{"compound": "wurtzite InP", "space_group": "P63mc", "system": "+4.5% shear strain between [11-20] and [1-100]", "expt.": "unstrained InP (zinc blende (B3), F-43m): highest zone-centre phonon = 306.9 cm⁻¹ (confocal micro-Raman)", "method": "Vashishta (force field)", "remark": "without LO-TO splitting", "highest optical phonon frequency at Γ [cm^-1]": 353}
{"compound": "w-InN", "system": "uniaxial strain ε = +1.5% along [0001]", "expt.": "InN (F-43m): highest zone-centre phonon = 457 cm⁻¹ (film, Raman scattering)", "method": "PBE", "remark": "without LO-TO splitting", "highest optical phonon frequency at Γ [cm^-1]": 533}